vdW-DF2 predicts that NaCl-type YbSe has a formation energy from the elements of -1.9 eV/atom. Experiment gives YbSe (Fm-3m) a formation enthalpy of -443.9 kJ/mol (298 K).

DFT-HSE06 predicts that smithsonite (ZnCO3) has a formation energy from the elements of -1.5 eV/atom. In experiments on it, the formation enthalpy is -812.78 kJ/mol (smithsonite, 298 K).

revPBE gives tetragonal scheelite BiVO4 a calculated smallest direct band-gap energy Eg,dir of 2.29 eV.

BEEF-vdW gives CsCdAuS2 (Cmme) a unit cell dimension a of 6.872 Å, a lattice constant b of 14.338 Å and a lattice parameter c of 6.266 Å. Measurements on it find a = 6.583, b = 14.055, c = 6.037 Å (diffraction, on the paper's own axes).